DFT results

AuTlCl4 in #12, using the AuTlBr4 cell parameters by r2SCAN+rVV10 (remark: doubtful) => hole mass (harmonic mean over directions) 2.092 m_e
Rb2CuNiCl6 in P-3m1, +2% biaxial strain in the (0001) plane, other dimensions held by r2SCAN meta-GGA => mean distance to the nearest neighbour 2.641 Å, shortest distance from Cl to its first shell of neighbours 2.410 Å, longest distance from Cl to its first shell of neighbours 2.432 Å
Ta2PdS6 in #12, under biaxial strain of +1.5% in the (001) plane by HISS => calculated band gap 0.8 eV; vs measured: Ta2PdS6 (C2/m): band gap = 0.82 eV (nanostructure, 3 layers)
HRhS2 in Pmn21 by r2SCAN+D3(BJ) => volume 16 Å³ per atom
LaLuO3 in #156 by optB88-vdW => electron effective mass 0.94 electron masses
Rh2CoSi in #139 by GGA-PBEsol => elastic constant C33 337.1 GPa, elastic constant C44 133.3 GPa, Poisson's ratio (Hill average) 0.341, longitudinal speed of sound in a polycrystal 6.146 km/s, transverse speed of sound in a polycrystal 3.020 km/s, elastic Debye temperature 437.3 K
Pd9Ni2Au in P4/mmm by PBEsol+SOC => calculated band gap 0.0 eV
Sc2Hg3Sb4 in #215 by r2SCAN meta-GGA => volume 32 Å³ per atom
Nb2HfO6 in #15 by MACE-MPA-0 (machine-learned potential) => volume 13 Å³ per atom
YAgAl in #44 by DFT-LDA => density of states within about 0.2 eV of the Fermi level 0.541 states/eV per atom
Li3SbS3 in #148, under biaxial strain of -1% in the (0001) plane by MACE-MPA-0 (machine-learned potential) => volume 20 Å³ per atom
Pu4BiPb3 in #221 by rVV10 (remark: not the ground state) => magnetic moment 2.7 μB per atom
Zr2VNiGe2 in P-4m2 by r2SCAN meta-GGA (remark: doubtful) => volume 17 Å³ per atom
Ca2Sn4BiSb3 in Pm, at 8 GPa by BLYP (remark: doubtful) => density of states within about 0.2 eV of the Fermi level 0.357 states/eV per atom
CaFeAs2O6 in R3 by HSE06+BSE => binding energy of the lowest direct exciton 0.786 eV, energy of the lowest bright exciton 1.166 eV
Al2AsSb in R3m by DFT-LDA => hole mass (harmonic mean over directions) 0.233 m_e, shear modulus (Hill average) 36.34 GPa, Young's modulus (Hill average) 91.54 GPa, elastic constant C11 117.4 GPa, elastic constant C12 38.45 GPa
InGa3SbAs3 in P3m1 by GGA-PBEsol => volume 26 Å³ per atom
Ca3Ni7SiGe in R-3m, R-3m order with 100% unlike pairs by r2SCAN+rVV10 => density of states within about 0.4 eV of the Fermi level 0.544 states/eV per atom, energy relative to the R3m order 0.063 meV/atom
PbCd5S6 in P3m1 by PET-OMat-S (machine-learned potential) (remark: without LO-TO splitting) => highest zone-center phonon 286 cm⁻¹
C6H8Cl2N2Ni in #13, under 1.5 GPa pressure by DFT-LDA => calculated band gap 0.5 eV
CoCuAuNi2 in #99, under biaxial strain of +1.6% in the (001) plane by TM => density of states within about 0.2 eV of the Fermi level 0.900 states/eV per atom, spin polarisation near the Fermi level -58.65 %, largest spin moment on one atom 1.862 μB
Cu2AlBSe4 in #40 by HSE06 hybrid DFT => calculated band gap 1.0 eV
LaPd2Al2 in #129, under biaxial strain of +0.5% in the (001) plane by GGA-PBEsol => volume 19 Å³ per atom
SrPdAgAsSb in #129 by vdW-DF => calculated band gap 0.0 eV